formula & symmetry & system & experimental value & theory & remark & result \\
\hline
NbBr4 & C2/m, no. 12 & - & volume = 28.93 Å³/atom (298 K, diffraction) & rev-vdW-DF2 & - & volume 29 Å^3/atom \\
gaseous Ru(dmbd)(CO)2 & - & name: dicarbonyl(2,3-dimethylbutadiene)ruthenium & - & binary-encounter-Bethe (BEB) theory on Hartree-Fock orbitals with an ωB97M-V threshold & not checked against measurements; Hartree-Fock's electronic state may differ from DFT's & kiz (Maxwellian, Te = 2 eV) 8e-16 m³/s; kiz (Maxwellian, Te = 3 eV) 5.3e-15 m³/s; kiz (Maxwellian, Te = 5 eV) 3.1e-14 m³/s; kiz (Maxwellian, Te = 10 eV) 1.6e-13 m³/s \\
reaction Ir(CH3C(O)CHC(CH2)O)(acac)* → Ir(acac)* + CH3C(O)CHC(CH2)O* on Si-terminated IrSi(011) (axes b < a < c) & - & acac: acetylacetonate & - & rev-vdW-DF2 & this method missed its lab check; the barrier may be too low, as DFT didn't follow the whole path; the barrier may be far too high, as the path may not begin at the reactant's lowest pose & reaction barrier measured from the adsorbed reactant 1.02 eV \\
reaction SiI2CH2CHCH2(a) → SiICH2CHCH2(a) + I(a) on PtSi(011), Si termination, b < a < c axis convention & - & - & - & optB88-vdW//rev-vdW-DF2 & the same calculation in rev-vdW-DF2 missed its lab check & reaction barrier measured from the adsorbed reactant 0.17 eV \\
amorphous phase of InGaZnO4 (270 K/ps quench) & - & O atom (bonded to 1 In, 1 Ga and 1 Zn at 1.82 to 2.02 Å), sample 6, generated by quenching, no defect introduced & - & DFT (r2SCAN) & such values missed their lab check; a learned potential made the glass & ¹⁷O quadrupole coupling constant (C_Q) 5.57 MHz; quadrupolar asymmetry parameter ηQ 0.23 \\
a single Cu adatom on bare rutile TiO2(110) & - & - & - & transition-state theory on HSE06//r²SCAN+rVV10 with r²SCAN+rVV10's prefactor & the same calculation in r2SCAN+rVV10 missed its lab check on barriers; the program warned about an electronic state; may depend on the cell and k-mesh; depends on the slab's thickness & k_hop per path along the easiest direction (T = 25 °C) 12000 s⁻¹; k_hop per path along the easiest direction (T = 100 °C) 570000 s⁻¹; k_hop per path along the easiest direction (T = 250 °C) 4.7e+07 s⁻¹; k_hop per path along the easiest direction (T = 400 °C) 5.5e+08 s⁻¹ \\
amorphous InGaZnO_x (In/Ga/Zn molar ratio 4/1/1) & - & O atom (neighbours Ga at 1.96 Å (which has 4 O), In at 2.11 Å (5 O), In at 2.16 Å (5 O), In at 2.65 Å (6 O); 1.96 Å from the defect) at an O vacancy (charge +2; the missing O was bonded to 3 In and 1 Ga; nearest metals In at 2.2 Å, In at 2.3 Å, In at 2.4 Å, Ga at 2.4 Å and In at 3.1 Å), broadened by 1 eV, energy scale aligned to the experimental peak of ZnO & - & LAK with a full core hole on r²SCAN geometries & such values missed their lab check; a learned potential made the glass & oxygen K-edge XAS onset (0.25 Mb cross-section threshold) 531.67 eV; centroid energy of the O K-edge absorption spectrum between 528 and 548 eV 538.43 eV; 1st peak energy in O K-XANES (of 3 peaks) 533.6 eV; O K-edge XAS peak position (peak 2 of 3) 539.9 eV; O K-edge XAS peak energy E_peak (3rd of 3) 545.3 eV \\
amorphous InGaZnO_x (In/Ga/Zn molar ratio 3/2/1) & - & O atom (of a hydroxyl; neighbours Zn at 2.10 Å (which has 5 O), In at 2.30 Å (5 O), In at 2.47 Å (6 O), In at 2.58 Å (6 O); H at 0.975 Å; 0.97 Å from the defect) at interstitial H (charge -1; as a hydroxyl; nearest metals Zn at 2.3 Å, Ga at 2.5 Å, In at 2.7 Å, In at 2.7 Å and In at 2.7 Å) & - & DFT (r2SCAN) & not checked against measurements; a learned potential made the glass; it may ionize in a larger cell; metals trap two of the electrons, and in HSE06 such forms are almost never as stable as charge +1; includes a lasting rearrangement of the glass; without the cell's charged background, about 0.2 eV higher per unit of positive charge; with the core hole its sign may differ & initial-state O 1s core-level binding energy shift relative to the O average in the defect-free film -0.13 eV; initial-state O 1s core-level shift (CLS) from the same atom's binding energy in the pristine structure 0.19 eV \\
Mo2N & I4_1/amd, no. 141 & neutral molybdenum vacancy (V_Mo) & - & DFT (r2SCAN) & not checked against measurements; the host's order may not be its lowest; the perfect host can distort, which makes this less sure & formation energy with μ_Mo = E_bulk(Mo) 0.36 eV \\
the reaction Si(CH3)(OC(CF3)(CHC(CF3)(O)))* → hfac* + SiCH3* on Cu(111) & - & hfac: hexafluoroacetylacetonate & - & r²SCAN+rVV10//rev-vdW-DF2 & the same calculation in rev-vdW-DF2 missed its lab check & reaction barrier measured from the adsorbed reactant 0.80 eV \\
H/Si(110) (1 H on each first-layer Si) & - & SiCl4 adsorbed, in-plane cell area 1.25 nm², pressure of the gas 10 Pa & - & transition-state theory on r²SCAN+rVV10 & not checked against measurements & base-10 logarithm of the equilibrium fractional coverage of the intact adsorbate at 250 °C, without reactions -9.6 \\
(NH2 + H)/GaN(10-10) (one Ga-NH2 bond per top Ga, one N-H bond per top N) & - & Si atom (in C3H9Si; bonded to 3 C, and to N of the surface) of the adsorbed product of the step N-H* + SiMe3(NMe2) → N-SiMe3* + HNMe2, 1.01 nm⁻² coverage & - & r²SCAN ΔSCF on r²SCAN+rVV10 geometries & its lab check passed, but had no case like this; the product may have lower forms & Si 2p3/2 core ionization energy (relative to the vacuum level of the surface with no adsorbate, calibrated using one experimental peak) 104.61 eV \\